First-principles data

rhombohedral C₅Si₄Sn (R3m) / PBEsol / enthalpy of formation: 0.04 eV per atom
cubic Al₆Ni₆RuSc₄ (Im3̄m) / PBE / enthalpy of formation: -0.60 eV per atom
monoclinic GeNi₃Si₂ (P2₁/m) / PET-OMat-S (machine-learned potential) / enthalpy of formation: -0.36 eV per atom
tetragonal ClLi (I4/mmm) / r²SCAN+D3(BJ) / enthalpy of formation: -2.07 eV per atom; vs lab value: ClLi (Fm-3m): formation enthalpy = -409 kJ/mol, or -2.12 eV/atom (298 K, thermochemical tables)
orthorhombic AuHg₃O₂ (Pmma) / SevenNet-0 (machine-learned potential) (remark: doubtful: it includes the strain energy of another functional's geometry) / enthalpy of formation: -0.14 eV per atom
Cu8SeS4Te3 (Cmm2) / PET-OMat-S (machine-learned potential) / enthalpy of formation: 0.13 eV per atom
cubic LiPd₂Sn (Fm3̄m) / rev-vdW-DF2 / enthalpy of formation: -0.53 eV per atom
BaSrIn6 (Fm-3m) / PBE / enthalpy of formation: -0.29 eV per atom
orthorhombic CoMnSnY₆ (Immm) / PBE / enthalpy of formation: -0.25 eV per atom
CoRhAl2 (P4/mmm) / PBEsol / enthalpy of formation: -0.81 eV per atom
rhombohedral As₄S₃Te₃ (R3m) / LDA / enthalpy of formation: -0.16 eV per atom
rhombohedral B₂N₃Sc (R32) / r²SCAN+D3(BJ) / enthalpy of formation: -0.97 eV per atom
Sc5Sn3 (P63/mcm) / MS2 (remark: doubtful: it includes the strain energy of another functional's geometry) / enthalpy of formation: -0.76 eV per atom
orthorhombic Co₅CuSn₂ (Pmm2) / PBEsol / enthalpy of formation: 0.07 eV per atom
tetragonal O₆PbSrTi₂ (P4/mmm) / SCAN / enthalpy of formation: -3.05 eV per atom
tetragonal O₆Pb₂TaTi (P4/mmm) / SCAN (remark: doubtful: it includes the strain energy of another functional's geometry) / enthalpy of formation: -2.46 eV per atom
monoclinic GeO₈Si₃ (P2) / MACE-MPA-0 (machine-learned potential) / enthalpy of formation: -2.47 eV per atom
FeCoTe2 (Imm2) / MACE-MPA-0 (machine-learned potential) / enthalpy of formation: -0.01 eV per atom
orthorhombic Ba₄Ni₂O₉Sc₂ (Fmmm) / PBE+U / enthalpy of formation: -2.79 eV per atom
rhombohedral Ga₂InO₆Sc (R3), R3-ordered, unlike-pair fraction 50% / MACE-MPA-0 (machine-learned potential) / enthalpy of formation: -2.30 eV per atom
HfZrTiN3 (C2/c) / MACE-MPA-0 (machine-learned potential) / enthalpy of formation: -1.75 eV per atom
monoclinic MgO₂Zn (Cm) / vdW-DF-cx / enthalpy of formation: -2.31 eV per atom
tetragonal CdO₂Sn (P4mm) / PBEsol (remark: doubtful: it includes the strain energy of another functional's geometry) / enthalpy of formation: -0.98 eV per atom
Y3AlN4 (P3m1) / PBEsol / enthalpy of formation: -1.43 eV per atom
Pb2ZrTiO6 (P4/mmm) / r2SCAN / enthalpy of formation: -2.64 eV per atom
rhombohedral H₆HfSr (R3̄m) / revPBE (remark: doubtful: it includes the strain energy of another functional's geometry) / enthalpy of formation: -0.13 eV per atom
trigonal Ge₂O₈PbSi (P3) / PBE / enthalpy of formation: -1.59 eV per atom
tetragonal Al₃Mo₅ (I4/mcm) / PBE / enthalpy of formation: -0.15 eV per atom
orthorhombic Al₆NiRh₂Ru₃ (Cmmm) / LDA (remark: doubtful: it includes the strain energy of another functional's geometry) / enthalpy of formation: -0.81 eV per atom
LaZnSbS (P4/nmm) / PBE / enthalpy of formation: -1.07 eV per atom
cubic InNb₆Tl (Pm3̄) / PET-OMat-S (machine-learned potential) / enthalpy of formation: 0.11 eV per atom
monoclinic Cl₂Gd₂O₇Ta₂ (C2/m) / PBE+U / enthalpy of formation: -3.44 eV per atom